Crystal  Space group  Case  Method  Calculated band gap [eV]  experimental value
ordered LiBr$_{0.25}$Cl$_{0.75}$  Amm2  -  M05-2X  8.98  -
Cs$_{2}$H$_{2}$FBr$_{3}$  Fmm2  -  ωB97X  9.22  -
Rb3NbSeTe3  R3m  -2.4% biaxial strain in the (0001) plane  B1WC  2.02  -
K2SrCd2S4  C2/m  -  r²SCAN  2.04  -
Fe-Pd-Pt compound Fe$_{2}$Pd$_{5}$Pt  I4/mmm  -  GGA-PBEsol  0.00  -
CaZrPbO5  P-1  -  HSE  3.00  -
IrB  P4/nmm  -  AM05  0.00  -
Zn3SSe2  I-4m2  -  r2SCAN0  3.63  -
Ag2ZnSiSTe3  Cm  -  HISS  1.35  -
platinum nickel palladium silicide Pt$_{4}$NiPd$_{3}$Si$_{4}$  I-42m  -  HSE  0.00  -
AgNi4Zn5  P4/mmm  -  HISS  0.00  -
CaCl2-type PtO$_{2}$  -  -4.5% uniaxial strain along [001]  GGA-PBEsol  0.78  PtO2 (P-3m1): band gap 1.8 eV (nanostructure, quoted from Jin et al.)
ordered In$_{0.8}$Al$_{0.2}$N  R3m  -  HISS  1.77  -
HfSH$_{2}$  R3m  -  r²SCAN  0.68  -
sodium gallium selenide NaGaSe$_{2}$  I-42d  -  DSH  3.60  -
rubidium scandium selenide RbScSe$_{2}$  R-3m  -  HSE  2.36  -
MgCu2SnSeTe3  Cm  -  r²SCAN  0.32  -
CdSnO3  P21/m  -  HSEsol  2.44  CdSnO3 (perovskite): band gap 3.0 eV
ordered Cd$_{0.5}$Zn$_{0.5}$Se  Cm  -  HSE  1.78  Cd0.5Zn0.5Se (alloy, F-43m): band gap 2.1 eV (experimental value quoted from Adachi's 2009 compilation)
copper yttrium telluride CuYTe$_{2}$  R3m  -  HSE06+D3(BJ)  0.91  CuYTe2 (low-temperature trigonal, P-3m1): band gap 0.6 eV (ceramic)
monoclinic Rb2AcBiS4  #10  at 6 GPa  LDA+SOC  1.64  -
beta-TeO$_{3}$  -  -4.5% biaxial strain in the (11-20) plane  evGW0@PBEsol  3.94  unstrained TeO3 (VF3-type rhombohedral (phase I, beta-TeO3), R-3c): band gap 3.25 eV (powder)
NaLi2MoF6  R-3  +3% uniaxial strain along [0001]  HSE  4.44  -
Mn-Co-Ni-Zn compound MnCoNiZn  F-43m  -  LDA+SOC  0.00  -